Simulation summary

When Nb3Co3Ge2Si in P-62m (-1% biaxial strain in the (10-10) plane) is calculated with GGA-PBE, the computed E_g is 0.00 eV.

Experimentally, In0.5Ga0.5N (alloy, wurtzite, P63mc) has a band gap of 1.75 eV (film, 295 K, optical absorption). When the indium gallium nitride InGaN2 in R3m is calculated with HSE06@PBE, the computed E_g is 1.17 eV.

We ran r2SCANh on HgZn2SeTe2 in P3m1 ((10-10) in-plane biaxial strain of +4.5%) and found that its computed E_g is 0.62 eV.

When Bi2CTe in Cm is calculated with GGA-PBEsol, the computed E_g is 0.00 eV.

We ran r2SCANh on the calcium strontium titanium oxide CaSrTi2O6 in Pmm2 (ε_[100] = +2.25%, uniaxial) and found that its computed E_g is 3.25 eV.

We ran GGA-PBEsol on Nb8C3N5 in Amm2 and found that its computed E_g is 0.00 eV.

We ran RPBE on rhombohedral KNbO3 (ε_[11-20] = +1%, uniaxial) and found that its computed E_g is 2.15 eV.

We ran PBEsol+D3 on SnPbGe2 in Pmn21 (-3% biaxial strain in the (001) plane) and found that its computed E_g is 0.00 eV.

We ran GGA-PBE on the strontium cobalt oxide SrCoO3 in Pm-3m (lattice parameters set to SrSnO3 values) and found that its computed E_g is 0.00 eV.

When SnSi5C3Ge3 in P3m1 (+1% uniaxial strain along [0001]) is calculated with PBEsol+D3(BJ), the computed E_g is 0.00 eV.

When MgCd7Se3Te5 in Cm is calculated with HSE06@PBE, the computed E_g is 1.27 eV.

When the lithium lanthanum titanium oxide LiLaTi2O6 in I-42m (6 GPa) is calculated with PBEsol0, the computed E_g is 4.38 eV.

We ran B3LYP on Al2PSb in P-4m2 and found that its computed E_g is 1.90 eV.

When a sheet of NdLaTe6 is calculated with r2SCAN+D3(BJ), the computed E_g is 0.00 eV.

When the scandium iron nitride Sc5FeN6 in P-3m1 is calculated with DFT-LDA, the computed E_g is 0.00 eV.

When the vanadium platinum telluride VPtTe4 in P2/m is calculated with HSEsol, the computed E_g is 0.00 eV.

We ran HSE06@PBE on the lithium tantalum niobium oxide Li2TaNbO6 in C2 (ε_[010] = +1.2%, uniaxial) and found that its computed E_g is 5.74 eV.

We ran HSE06@PBE on the cesium mercury cadmium telluride Cs4HgCdTe2 in R-3m and found that its computed E_g is 2.27 eV.

We ran HSE on SnGeSb4Te8 in R-3m and found that its computed E_g is 0.49 eV.

When Mn4Ni3Pd in Im-3m (on the lattice of Mn4Zn3Pd) is calculated with DFT-LDA, the computed E_g is 0.00 eV.

When Sn2GeSe6 in P-31m ((0001) in-plane biaxial strain of -1.2%) is calculated with rev-vdW-DF2 (remark: doubtful: the gap is so narrow that the bands may be crossed or inverted), the computed E_g is 0.11 eV.

When ZnSiS3 in Cc (ε_[001] = -1.5%, uniaxial) is calculated with PBE0@PBE, the computed E_g is 4.22 eV.

When WMo3S8 in P-6m2 is calculated with HSE06@PBE, the computed E_g is 1.36 eV.

We ran r²SCAN on the lead zirconium titanium oxide Pb2ZrTiO6 in Pmm2 ((010) in-plane biaxial strain of +0.5%) and found that its computed E_g is 2.66 eV.

We ran LAK on the magnesium vanadium nitride Mg4VN4 in P-43m ((110) plane strained biaxially by +2.4%, remaining dimensions unchanged) and found that its computed E_g is 0.00 eV.

When AlInGa2O6 in P-3m1 (+0.75% biaxial strain in the (10-10) plane) is calculated with HSE06@PBE, the computed E_g is 3.46 eV.

We ran HSE06@PBE on Rb2SeBr6 in Fm-3m (lattice parameters set to K2SeBr6 values) and found that its computed E_g is 2.29 eV.

As measured, AgBr (Fm-3m) has a band gap of 2.68 eV (4.2 K, analysis of the indirect optical absorption edge). When bromargyrite (AgBr) (initial space group P21/m) is calculated with GGA-PBEsol, the computed E_g is 0.50 eV.

When PbSc2TiO6 in R32 (at 6 GPa) is calculated with r²SCAN, the computed E_g is 1.60 eV.

When the lithium sulfide Li2S in P42/mnm is calculated with GLLB-SC, the computed E_g is 5.49 eV.

Experiment gives WSSe (P3m1) an optical gap of 1.84 eV (film, 1 layer, photoluminescence band centre). When WSSe in P-6m2 is calculated with GW (G0W0@PBE), the computed E_g is 1.20 eV.

When GeSSe in P3m1 (+1% uniaxial strain along [1-100], other dimensions held) is calculated with GGA-PBE, the computed E_g is 0.00 eV.